{"compound": "byströmite (MgSb₂O₆)", "system": "(001) in-plane biaxial strain of +1.5%", "method": "PBE", "volume [Å³ per atom]": 11.9, "observed": "unstrained MgSb2O6 (P42/mnm): volume 10.97 Å³/atom (diffraction)"}
{"compound": "gallium aluminum oxide (GaAl₃O₆)", "space_group": "R3, No. 146", "system": "-1% uniaxial deformation along [0001]", "method": "PBE", "volume [Å³ per atom]": 9.0}
{"compound": "Ti₃C₂Ge", "space_group": "P6₃/mmc, No. 194", "system": "-2% uniaxial deformation along [11̄00]", "method": "PBEsol", "volume [Å³ per atom]": 11.9}
{"compound": "Hf₂ZrGeO₈", "space_group": "P4̄2m, No. 111", "method": "PBE", "volume [Å³ per atom]": 10.9}
{"compound": "SbVO₄", "space_group": "Cmmm, No. 65", "method": "PBEsol", "volume [Å³ per atom]": 11.0}
{"compound": "NdCoAl4", "space_group": "Pmma", "method": "MACE-MPA-0 (machine-learned potential)", "volume [Å³ per atom]": 17.7}
{"compound": "Sn₃Se₂Te", "space_group": "P3̄m1, No. 164", "system": "(0001) in-plane biaxial strain of +0.75%", "method": "PBE", "volume [Å³ per atom]": 29.5}
{"compound": "MgZn3Se2Te2", "space_group": "P3m1", "method": "PBEsol", "volume [Å³ per atom]": 26.1}